Calculations on an Al_i center in orthorhombic ZrO2 [Pca2_1] with r²SCAN, against HSE06's band edges yield a defect's donor level, below the conduction-band bottom of 0.85 eV, a defect's acceptor level, above the valence-band top of 4.70 eV and a defect's deepest level, from the nearer band edge of 1.12 eV.
With HSE06, we obtain for Sr2CuO2Br [R-3m] a calculated band gap of 4.20 eV.
With r2SCAN, we obtain for the (112) tetragonal Hf3SiO8 surface [I-42m] a surface energy of 1.66 J/m2.
With r2SCAN, we obtain for Ti5Al2 [C2/m] a magnetic moment of 0.00 μB/atom.
With the study of a defect (r²SCAN, against HSE06's band edges), we obtain for a Tl_Zr center in orthorhombic Zr3N4 a defect's formation energy in mid-gap, under the growth that favours it of 4.64 eV.
With r2SCAN, we obtain for the (113) tetragonal ScRhAl5 surface [P4/mmm] a work function of 4.27 eV.
Calculations on the (001) surface of ScPd5Ge [P4/mmm] with r2SCAN (remark: on (001), next to Pd) yield a barrier to splitting adsorbed H2S in r2SCAN of 0.22 eV and a transition-state energy for splitting H2S in r2SCAN of -0.122 eV.
With r2SCAN, we obtain for the (10-10) surface of Hf3Zr2Ge3 [P63/mcm] a surface energy of 1.83 J/m2.
With HSE06, we obtain for monoclinic SrMo2O4(AsO4)2 [P2_1/c] a formation energy of -1.83 eV/atom.
With r2SCAN, we obtain for tetragonal Sc4SbTe3 [I4/mmm] a bulk modulus of 67 GPa.
Calculations on the (0001) rhombohedral Sc3RhO6 surface [R-3] with r2SCAN yield a surface energy of 1.57 J/m2.
With r2SCAN, we obtain for TaMo5 [Cmmm] a shear modulus of 118 GPa and a Young's modulus of 307 GPa.
With r²SCAN+rVV10, we obtain for Ga2BiAs [I-42d] a shear modulus of 35 GPa and a Young's modulus of 87 GPa.
Calculations on the (20-1) monoclinic Ca2PdGa3 surface [Cm] with RPBE yield an adsorption energy of N by RPBE of -0.32 eV.
With r²SCAN+rVV10, we obtain for monoclinic Na2ZnGeO4 [Pc] a volume of 13.1 Å³/atom. Experimentally, Na2ZnGeO4 (Pc) has a volume of 13.26 Å³/atom (diffraction).
Calculations on monoclinic Sr2Pd6Ge [C2/m] with revTPSS yield a formation energy of -0.52 eV/atom.